First-principles data

SrSF6 in C2/m; HSE (remark: doubtful); orientationally averaged effective hole mass (harmonic average): 1.697 m_0
Ca5SrO6 in C2/m, -1.5% biaxial strain in the (001) plane; r²SCAN+D4; relative permittivity εr (electronic contribution, averaged over directions): 3.539; directionally averaged long-wavelength refractive index: 1.881
Mo2Ta3 in I4/mmm; GGA-PBEsol (remark: without LO-TO splitting); ω_max(Γ): 234 cm⁻¹
AlCoIrZr in F-43m; HISS; V/N: 15.2 A^3/atom
ordered In0.6Ga0.4As in R3m; SevenNet-l3i5 (machine-learned potential) (remark: without LO-TO splitting); ω_max(Γ): 224 cm⁻¹; vs lab value: In0.6Ga0.4As (alloy, F-43m): highest zone-centre phonon 255 cm⁻¹ (far-infrared reflectivity)
Cu4Zn2SiGeS8 in Pm; HSE; average Zn-site bond length (4 nearest neighbors): 2.363 Å
Ti3Pt2CoAl3 in P-62m; optB88-vdW; heat of formation: -0.81 eV per atom
MgCu2SnTe3Se in Cm; HSE; calculated bandgap: 0.94 eV
diamond (C), +1.2% biaxial strain in the (110) plane; GGA-PBEsol; strain energy per atom: 5.702 meV atom⁻¹; direction-averaged in-plane stress σip (positive for tension): 14.33 GPa
Zn4SnTe2Se3 in Cm; GGA-PBEsol; polycrystalline shear wave velocity: 1.667 km s⁻¹; Debye temperature derived from elastic moduli: 187.8 K
Ir2RhNb in P4/mmm; DFT-LDA; V/N: 14.2 A^3/atom
La3N2S in C2/m; vdW-DF3-opt1; V/N: 20.3 A^3/atom
NiB in I41/amd; GGA-PBEsol; electrical resistivity at 300 K: 31.1 uOhm cm; vs lab value: NiB (Cmcm): resistivity 50 μΩ cm (295 K)
ScTiNi2 in P4/mmm; r²SCAN; ρ0λ within the basal plane: 6.922 10⁻¹⁶ Ω m²; ρλ product along [001]: 11.81 10⁻¹⁶ Ω m²
Al3Co in Cmcm; HSE; lowest zone-centre optic mode frequency (negative when imaginary): 142.8 cm⁻¹
PtAu in Pm-3m; BEEF-vdW; V/N: 17.3 A^3/atom
ordered Ta0.5Nb0.5Cr2 in F-43m, on the lattice of HfNbCr4; HSE; density of states within about 0.2 eV of the Fermi energy: 0.566 states/eV per atom
GaAl2Lu2N5 in R-3m; r²SCAN (remark: without LO-TO splitting); ω_max(Γ): 729 cm⁻¹
ordered Sn0.25Si0.25Ge0.5 in Pmm2, at 1.5 GPa; HSE; calculated min. direct gap: 0.615 eV
Ti2Se in P63/mmc, -2.4% biaxial strain in the (0001) plane; SevenNet-l3i5 (machine-learned potential) (remark: without LO-TO splitting); ω_max(Γ): 332 cm⁻¹
AlGaIn2Sb4 in Pm; optB88-vdW; V/N: 33.0 A^3/atom
Au2AsPO8 in C2, +2.4% uniaxial strain along [010]; DD-RSH-CAM; calculated bandgap: 5.39 eV
L12 Rh3Ta, -2.4% uniaxial strain along [001]; DFT-LDA; density of states within about 0.2 eV of the Fermi energy: 0.513 states/eV per atom; ⟨vF⟩: 5.501 10⁵ m/s; strain energy per atom: 9.359 meV atom⁻¹; applied uniaxial stress (σ > 0 for tension): -8.704 GPa
LiC2N3 in Cmcm; r²SCAN+D3(BJ); average electron effective mass: 1.03 m_0
B19 PdTi in Pmma, +3.38% shear strain between [001] and [100]; OFR2; calculated bandgap: 0.00 eV
Tl2PdF6 in Fm-3m, -2.25% uniaxial strain along [110]; mBJ; calculated min. direct gap: 2.416 eV
CdMgSSe in R3m, -1.5% biaxial strain in the (0001) plane; HSE; calculated bandgap: 2.29 eV
Ga2InAlS4Se2 in P1, +2.4% uniaxial strain along [010]; r²SCAN; V/N: 24.4 A^3/atom
ordered SrS0.25Se0.75 in Pmmm; GGA-PBEsol; calculated bandgap: 2.07 eV
In2NaCsBr4 in P2/m; LDA (VWN); orientationally averaged effective hole mass (harmonic average): 0.942 m_0
PbS2 in I4/mcm; HSE; calculated bandgap: 0.53 eV
VTiGe in Ima2; r²SCAN; volumetric mass density: 6.339 g cm⁻³; average nearest-neighbor distance ⟨dNN⟩: 2.556 Å; cell length a: 5.054 Å; lattice parameter b: 5.980 Å; cell length c: 5.945 Å; average V-site bond length (5 nearest neighbors): 2.572 Å